formula; space group; system; method; cell volume per atom [A^3/atom]; measured
Sc2GeO5; C2/c; +1% uniaxial strain along [010]; GGA-PBEsol; 12.6; unstrained Sc2GeO5 (C2/c): volume 12.69 Å³/atom (diffraction)